We ran r2SCANh on hexagonal Ce$_3$Ga$_3$Ge$_2$O$_{10}$S$_3$ [P$\bar{6}$2c, #190] (geometry: r2SCAN) and found that its calculated smallest direct gap is 2.40 eV.
We ran TASK on half-Heusler ZrNiSn [F-43m] (on the r2SCAN structure) and found that its calculated smallest direct gap is 1.42 eV. In the lab, it shows a smallest direct gap of 1.0 eV (half-Heusler, single crystal, optical reflectivity with Kramers-Kronig analysis).
We ran optB86b-vdW on alpha-CsPbCl$_3$ and found that its calculated smallest direct gap is 2.04 eV.
We ran G₀W₀@r2SCAN on monoclinic Na$_2$In$_2$SiS$_6$ [Cc, #9] (geometry: r2SCAN) and found that its calculated smallest direct gap is 4.20 eV. Experiment gives it a band gap of 3.27 eV (monoclinic).
When HgIn2Te4 [I-42m] (on the r2SCAN+rVV10 structure) is calculated with r2SCAN0, the calculated smallest direct gap is 2.01 eV. Experiment gives it a band gap of 0.9 eV (defect stannite, single crystal, 300 K, direct, E perpendicular to c, electroreflectance).
We ran hybrid DFT (HSE06) on RbTbSe2 [R-3m] (on the r2SCAN+rVV10 structure) (remark: 4f levels left out) and found that its calculated smallest direct gap is 3.50 eV.
When t-Na$_3$SbS$_4$ is calculated with MS2, the calculated smallest direct gap is 2.49 eV.
When ceria (CeO$_2$) (geometry: r2SCAN) is calculated with TASK, the calculated smallest direct gap is 2.50 eV. Experiment gives it a smallest direct gap of 3.27 eV (cubic fluorite, powder, UV-vis absorption).
When Bi2ZnB2O7 [Pba2, orthorhombic] (using the r²SCAN-relaxed structure) is calculated with DD-r2SCANH with spin-orbit coupling, the calculated smallest direct gap is 4.52 eV.
When tetragonal MgH$_2$ is calculated with optB88-vdW, the calculated smallest direct gap is 4.81 eV.
When cubic GaN is calculated with r2SCAN0, the calculated smallest direct gap is 4.12 eV. In the lab, GaN (F-43m) shows a band gap of 3.3 eV (zincblende, 0 K, direct).
We ran DFT (PBEsol) on cubic BaTiO3 [Pm-3m] and found that its calculated smallest direct gap is 1.89 eV. Experiment gives BaTiO3 (Pm-3m) a band gap of 3.41 eV (thermal gap from high-temperature equilibrium conductivity (above 600 C), conductivity minimum vs PO2).
When beta-KBiSe$_2$ (structure from r2SCAN with the rVV10 vdW correction) is calculated with mTASK, the calculated smallest direct gap is 2.66 eV. As measured, KBiSe2 (alloy, Fm-3m) has a band gap of 0.84 eV (diffuse reflectance).
We ran PBE0 on orthorhombic Th$_2$S$_3$ [Pnma, #62] and found that its calculated smallest direct gap is 0.51 eV.
When olivine Tm$_2$ZnS$_4$ (geometry: r2SCAN) is calculated with CAM-B3LYP (remark: 4f levels left out), the calculated smallest direct gap is 6.17 eV. Measurements on Tm2ZnS4 (Pnma) find a band gap of 3.6 eV (olivine type).
We ran r2SCAN+D4 on perite PbBiO$_2$Cl and found that its calculated smallest direct gap is 2.55 eV. In experiments on it, the optical gap is 2.45 eV (at an unstated temperature, by diffuse reflectance, on a powder).